DFT (PBEsol) gives CaAgCu2Ni2 in Imm2 a volume of 14.0 Å^3/atom. PET-OMat-S (machine-learned potential) gives TiCoGe in Cmc21 a volume of 14.1 Å^3/atom. rSCAN predicts that RbKAuBr4 in Pmmm has a volume of 36.0 Å^3/atom. PET-OMAD-S+D3(BJ) (machine-learned potential) predicts that AlGeP in P3m1 has a volume of 20.7 Å^3/atom. PET-OMAD-S (machine-learned potential) predicts that Ba8Te2SeSI4 in Immm has a volume of 38.1 Å^3/atom. r²SCAN+rVV10 predicts that La5CoAu2 in Pbam has a volume of 28.5 Å^3/atom. PET-MAD-S 1.6+D3(BJ) (machine-learned potential) gives ordered ZnTe0.375Se0.625 in Cm a volume of 24.4 Å^3/atom. Stillinger-Weber (force field) predicts that ordered Hg0.5Zn0.5Se0.5Te0.5 in P3m1 has a volume of 28.0 Å^3/atom. PET-OMat-S+D3(BJ) (machine-learned potential) predicts that InPS2Se2 in C2 has a volume of 25.4 Å^3/atom. DFT (PBEsol) gives BaZnHgAlGe in C2 a volume of 22.7 Å^3/atom. r2SCAN meta-GGA gives TiNiAg in I4mm a volume of 14.5 Å^3/atom. Stillinger-Weber (force field) gives ordered Zn0.25Hg0.75Se in Cm a volume of 26.7 Å^3/atom. PET-OMat-S (machine-learned potential) predicts that FeNb2O6 in C2/m has a volume of 13.1 Å^3/atom. In experiments on FeNb2O6 (Pbcn), the volume is 11.47 Å³/atom (diffraction). r²SCAN0 predicts that ordered In0.5Al0.5P0.5As0.5 in P2221 has a volume of 23.8 Å^3/atom. DFT (PBEsol) gives Zr6RuS in P-1 a volume of 20.3 Å^3/atom. r2SCAN meta-GGA gives Ag2PdCd in P4/mmm a volume of 17.1 Å^3/atom. SevenNet-l3i5 (machine-learned potential) predicts that ScMn4P2 in P42/mnm has a volume of 12.4 Å^3/atom. r2SCAN meta-GGA predicts that MnFeAl in P4/nmm (remark: doubtful: it relaxed to a cell whose proportions differ from the given one's by over 8%) has a volume of 12.4 Å^3/atom. r2SCAN meta-GGA predicts that In4NAs2Bi in Cm has a volume of 27.1 Å^3/atom. r2SCAN meta-GGA predicts that RhAsP in P21/c has a volume of 16.3 Å^3/atom. r2SCAN meta-GGA predicts that Pt in Fm-3m has a volume of 15.3 Å^3/atom. In the lab, it shows a volume of 15.08 Å³/atom (diffraction). HSE06 hybrid DFT gives Ca4Ag3Bi in R-3m a volume of 27.5 Å^3/atom. AM05 gives PdPtNiTe6 in P312 a volume of 23.8 Å^3/atom. r2SCAN meta-GGA predicts that PtGaAl4 in I41/amd has a volume of 17.6 Å^3/atom.